Computed values

| Formula | Space group | System | Functional | Remark | Result | lab value |
|---|---|---|---|---|---|---|
| Hf2VWMn4 | R-3m | - | r2SCAN | doubtful | mean density of states in a window of roughly ±0.2 eV centred on EF 0.438 states/eV per atom; spin polarisation of the electronic states near the Fermi level -57.43 %; largest atomic spin magnetic moment 0.988 Bohr magnetons | - |
| NiAgCu2 | P2 | +4.5% biaxial strain in the (001) plane | LDA | - | mean density of states in a window of roughly ±0.2 eV centred on EF 0.523 states/eV per atom; strain energy per atom 41.36 meV atom⁻¹; mean biaxial stress (tension positive) 10.71 GPa | - |
| alpha-Co | P6_3/mmc, #194 | - | LDA | - | polycrystalline shear modulus in the Voigt-Reuss-Hill approximation 131.8 GPa; isotropic Young's modulus in the Voigt–Reuss–Hill (VRH) scheme 340.6 GPa; elastic tensor component C11 459.4 GPa; elastic tensor component C12 210.1 GPa; elastic tensor component C13 152.5 GPa; elastic tensor component C33 507.3 GPa | shear modulus 77.47 GPa (averaged experimental value referred to 0 K), Young's modulus 207 GPa (hcp, average), C11 295 GPa (ε, hcp, single crystal), C12 165 GPa (single crystal, 300 K), C13 102.7 GPa, C33 358.1 GPa (single crystal, 300 K) |
| HgZn3S2Se2 | P3m1, #156 | - | r2SCAN | - | softest optical mode frequency at q = 0 (negative if unstable) 23.58 cm^-1 | - |
| willemite-II Si3N4 | - | +1.12% shear deformation between [001] and [110] | r2SCAN+D4 | - | strain energy per atom 0.882 meV atom⁻¹; shearing stress (τ) 2.632 GPa | - |
| BaAl2TiO6 | P4/mmm | - | PW91 | - | volume per atom 11 Å³/atom | - |
| Si2CGe | Pm | - | GFN1-xTB (tight binding) | - | volume per atom 17 Å³/atom | - |
| Mo7CrN8 | Pmm2, #25 | - | MACE-MPA-0 (machine-learned potential) | without LO-TO splitting | highest Γ-point phonon frequency 659 cm^-1 | - |